| crystal | space group | case | method | remark | result | experiment |
|---|---|---|---|---|---|---|
| AgRu | P-6m2 | - | PBE | - | volume 15.8 Å³/atom | - |
| ZnMg<sub>5</sub>S<sub>6</sub> | Cmmm | - | PBEsol | - | lowest optical phonon at the zone centre (negative if imaginary) 36.96 cm⁻¹; mean electronic relative permittivity 6.226; long-wavelength refractive index (mean over directions) 2.495 | - |
| hexagonal lanthanum oxysulfide | - | +0.75% biaxial strain in the (0001) plane | rSCAN | - | computed band gap 3.38 eV | - |
| In<sub>3</sub>PAs<sub>2</sub> | P3m1 | - | MACE-MPA-0 (machine-learned potential) | - | elastic constant C44 19.78 GPa; Poisson's ratio (Hill average) 0.325; Vickers hardness (empirical estimate) 3.455 GPa; longitudinal speed of sound in a polycrystal 4.170 km/s; transverse speed of sound in a polycrystal 2.123 km/s; elastic Debye temperature 231.5 K | - |
| ZrSiC2 | P3m1 | P3m1 order with 38% unlike pairs | PBEsol | - | formation energy -0.01 eV/atom | - |
| diamond (carbon) | - | - | PBE | - | bulk modulus 433 GPa | bulk modulus = 450 GPa (diamond) |
| ordered Sn<sub>0.1</sub>Si<sub>0.4</sub>Ge<sub>0.5</sub> | Cm | -2% uniaxial strain along [001] | GFN1-xTB (tight binding) | - | computed smallest direct gap 0.666 eV | - |
| ZnCd<sub>5</sub>O<sub>6</sub> | P-3m1 | at 20 GPa | LDA | - | computed band gap 0.00 eV | ZnCd5O6 (alloy, Fm-3m): optical gap = 2.88 eV (film, optical absorption) |
| Ti<sub>2</sub>Sn<sub>2</sub>SSe<sub>7</sub> | P3m1 | +1.6% uniaxial strain along [11-20] | rev-vdW-DF2 | - | energy relative to the unstrained cell 1.564 meV/atom; uniaxial stress, positive in tension 1.363 GPa | - |
| ordered MoS<sub>1.5</sub>Se<sub>0.5</sub> | P3m1 | +1.5% uniaxial strain along [1-100] | HSEsol | - | computed smallest direct gap 1.815 eV | - |
| K3NaW2O6 | P-3 | - | PBEsol | doubtful | mean electron effective mass 4.07 m_e | - |
| wurtzite aluminum nitride | P6<sub>3</sub>mc | +1.6% biaxial strain in the (10-10) plane | MEAM (force field) | - | energy relative to the unstrained cell 4.887 meV/atom; mean in-plane stress, positive in tension 4.551 GPa | - |